First-principles data

rSCAN predicts that wurtzite cadmium monosulfide (+2.4% (11-20) biaxial strain) has a calculated smallest direct gap of 1.288 eV. Measurements on unstrained CdS (P63mc) find a band gap of 2.42 eV.
GW (G₀W₀@PBE) gives yttrium(III) fluoride (YF3) (Pm-3m) (relaxed from Pm-3m) a calculated smallest direct gap of 11.24 eV.
HSE03 predicts that Ba3ZrTi2O9 (P4/mmm) has a calculated smallest direct gap of 3.151 eV.
PBE gives Al2B2N3P (Amm2) a calculated smallest direct gap of 0.484 eV.
PBE0@PBE gives LuYLa2O6 (Pm) (uniaxial [001] strain of -3%, laterally clamped) a calculated smallest direct gap of 6.910 eV.
HSE06@PBE predicts that GeO2 (C2221) (-2% biaxial strain in the (001) plane) has a calculated smallest direct gap of 5.445 eV. In the lab, unstrained GeO2 (rutile, P42/mnm) shows a band gap of 4.68 eV (10 K, optical absorption).
GW (G₀W₀@PBE) gives 3C-germanium carbide a calculated smallest direct gap of 4.355 eV.
PBE predicts that Ga2InScO6 (R3) (+0.8% (0001) biaxial strain) has a calculated smallest direct gap of 2.569 eV.
PBE predicts that beta-stannous sulfide (Cmcm) has a calculated smallest direct gap of 0.624 eV. Experiment gives SnS (orthorhombic, Pnma) a smallest direct gap of 1.3 eV.
GFN1-xTB (tight binding) gives GeSi2N4 (Imma) (-2.4% (001) biaxial strain) a calculated smallest direct gap of 1.395 eV.
r2SCAN gives CaC2-type barium dioxide (+1.6% (100) biaxial strain, out-of-plane dimension fixed) a calculated smallest direct gap of 2.673 eV.
PBE+D3(BJ) gives 2H-WSSe (strained +5.4% in shear between [0001] and [11-20]) a calculated smallest direct gap of 1.717 eV. Experimentally, WSSe (alloy, P63/mmc) has an optical gap of 1.77 eV (1 layer, micro-photoluminescence peak).